Computed values

AuCuCd2Pb2 [F222] was studied in MS2 (remark: doubtful), where its D(E) averaged from about 0.2 eV below to about 0.2 eV above EF equals 0.350 states/eV per atom.

Within revPBE, Pt [Fm-3m] is found to have a D(E) averaged from about 0.2 eV below to about 0.2 eV above EF of 1.925 states/eV per atom, a mean Fermi speed of 3.927 10⁵ m/s, a G_Hill of 55.41 GPa, a Hill Young's modulus EH of 154.0 GPa, an elastic tensor component C11 of 287.3 GPa and an elastic tensor component C12 of 205.1 GPa. Measurements on Pt (Fm-3m) find a shear modulus of 61 GPa (fcc, commercial purity), a Young's modulus of 171 GPa (face-centered cubic), a C11 of 347 GPa (fcc) and a C12 of 250.7 GPa (cubic, single crystal).

Within PBEsol, cubic Cs₂AgBiBr₆ (ε_biax = -0.8% in the (001) plane) is found to have a ρ of 5.089 g/cm³, a mean distance to the closest neighbouring atom of 2.984 angstrom, a shortest Cs–X distance (X in the first shell) of 3.924 angstrom, a distance from cesium to the furthest atom in its first coordination sphere of 3.952 angstrom and a strain component in the direction normal to (001) of 0.601 %.

O3 Sb2 [Fdd2] was studied in HSE06@PBE, where its computed smallest direct gap equals 4.136 eV. In the lab, O3 Sb2 (orthorhombic, Pccn) shows an optical gap of 3.3 eV.

Within LDA, WMo3N4 [P-6m2] is found to have a volume of 9.8 Å³ per atom.

Ga3NP2 [P3m1] was studied in revPBE, where its G_Hill equals 49.25 GPa, its Hill Young's modulus EH equals 124.0 GPa, its elastic tensor component C11 equals 147.2 GPa, its elastic tensor component C12 equals 56.16 GPa, its elastic tensor component C13 equals 42.91 GPa and its elastic tensor component C33 equals 193.8 GPa.

Al2 C1 S1 [R3m] (under uniaxial strain of +2% in the [112̄0] direction, other dimensions fixed) was studied in PBE0, where its computed band gap equals 2.34 eV.

CuPt-ordered GaP₀.₅As₀.₅ (+1% uniaxial deformation along [112̄0]) was studied in PBE, where its volume equals 22.4 Å³ per atom.

Within PBE, Ge1 Ni1 Ru1 Si1 [P4mm] is found to have an enthalpy of formation of -0.29 eV atom⁻¹.

Within PBE+D3(BJ), ordered Hf₀.₇₅Zr₀.₂₅S₂ [C2/m] (+0.8% uniaxial deformation along [001]) is found to have a lattice parameter a of 13.11 angstrom, a unit cell dimension b of 3.609 angstrom, a unit-cell parameter c of 12.61 angstrom, a ρ of 5.614 g/cm³, a mean distance to the closest neighbouring atom of 2.544 angstrom and a shortest S–X distance (X in the first shell) of 2.542 angstrom.

Au1 Cu1 Sn2 [R3̄] (+2% (0001) biaxial strain, out-of-plane dimension fixed) was studied in LDA, where its D(E) averaged from about 0.4 eV below to about 0.4 eV above EF equals 0.338 states/eV per atom, its strain energy Es equals 9.599 meV per atom and its direction-averaged in-plane stress σip (positive for tension) equals 3.879 GPa.

Sb1 Si3 Zr2 [C2/m] was studied in PET-OMat-S (machine-learned potential), where its volume equals 18.6 Å³ per atom.

Within PW91, Cr1 N2 W1 [Pmm2] is found to have a computed band gap of 0.00 eV.

Within PBE, Br1 I1 Sr1 [P4/nmm] (under 0.5 GPa) is found to have a volume change of -1.937 %.

ordered Hf₀.₅Ti₀.₅N [P6̄m2] (-3% (112̄0) biaxial strain, out-of-plane dimension fixed) was studied in LDA (remark: doubtful), where its mean Fermi speed equals 4.555 10⁵ m/s.

sellaite (MgF₂) was studied in MACE-MPA-0 (machine-learned potential), where its G_Hill equals 51.82 GPa, its Hill Young's modulus EH equals 129.6 GPa, its elastic tensor component C11 equals 120.6 GPa, its elastic tensor component C12 equals 72.43 GPa, its elastic tensor component C13 equals 53.42 GPa and its elastic tensor component C33 equals 186.0 GPa. As measured, it has a shear modulus of 54.7 GPa (298 K, ultrasonic pulse superposition), a Young's modulus of 140 GPa (single crystal), a C11 of 138 GPa (single crystal), a C12 of 87 GPa (tetragonal, single crystal, 298 K), a C13 of 61.5 GPa (tetragonal, single crystal, 298 K) and a C33 of 199 GPa (tetragonal, single crystal, 298 K).

Within PBEsol, Ba1 Ta1 Te3 [P6₃/mmc] is found to have a D(E) averaged from about 0.2 eV below to about 0.2 eV above EF of 0.434 states/eV per atom.

Within RPBE, Al2 Bi1 O6 Ti1 [R3] is found to have a magnetization M of 0.10 μB per atom.

Within r2SCAN, Al1 As1 Ga3 Sb3 [Cm] (remark: doubtful: the gap is so narrow that the bands may be crossed or inverted) is found to have a computed smallest direct gap of 0.134 eV.

Within MACE-MPA-0 (machine-learned potential), ordered Hf₀.₇₅Zr₀.₂₅N [Pm3̄m] is found to have a K0 of 275 GPa.

Within PBEsol, ζ-Fe2N-type W₂C (-0.8% uniaxial deformation along [001]) is found to have a volume of 12.3 Å³ per atom.

Within PBEsol+SOC, tetragonal Pt₂Si (ε_biax = +0.5% in the (001) plane) is found to have a D(E) averaged from about 0.2 eV below to about 0.2 eV above EF of 0.276 states/eV per atom and a mean Fermi speed of 8.938 10⁵ m/s.

cuprite-type Ag₂O was studied in PBE+SOC, where its frequency of the lowest Γ-point optical mode (negative values denote imaginary frequencies) equals 30.85 1/cm.

TiSe2O6 [P21/c] (-3% biaxial strain in the (100) plane) was studied in PBE, where its distance from titanium to the furthest atom in its first coordination sphere equals 1.992 angstrom and its strain component in the direction normal to (100) equals 1.482 %.

Cu3 Pt1 [Pm3̄m] was studied in PBEsol (remark: doubtful), where its mean Fermi speed equals 6.007 10⁵ m/s.

In1 Sb1 Se2 Te1 [R3m] (constrained to the BiSbSe₂Te lattice) was studied in LDA, where its G_Hill equals 8.43 GPa, its Hill Young's modulus EH equals 22.55 GPa, its elastic tensor component C11 equals 68.13 GPa, its elastic tensor component C12 equals 31.57 GPa and its elastic tensor component C13 equals 13.41 GPa.

Eu4 Mg1 Ni1 [F4̄3m] was studied in PBE+U, where its computed Eg sampled on the k-grid (possibly larger than the full-zone gap, set to 0 when less than 0.1 eV) equals 0.00 eV.

Within PBE, orthorhombic CsPbBr₃ [Pnma] (+2% uniaxial deformation along [100]) (remark: doubtful: the result may have an error that comes from the set-up or the analysis) is found to have a me* of 0.68 mₑ.

Within MS2, Ba1 O6 Pb1 Zr2 [P4mm] is found to have a me* of 0.53 mₑ.

Within rSCAN, Hf1 O6 Pb2 Ti1 [P4/mmm] (under 5 GPa) is found to have a computed smallest direct gap of 1.990 eV.

Al3 O9 Sc2 Y1 [Cmmm] (under 2 GPa) was studied in PBE, where its lattice parameter a equals 5.185 angstrom, its unit cell dimension b equals 15.64 angstrom, its unit-cell parameter c equals 3.665 angstrom, its ρ equals 4.512 g/cm³, its mean distance to the closest neighbouring atom equals 1.926 angstrom and its shortest Al–X distance (X in the first shell) equals 1.810 angstrom.

Within GFN1-xTB (tight binding), an atomically thin sheet of ordered WSe₁.₇₅S₀.₂₅ is found to have a computed band gap of 2.06 eV.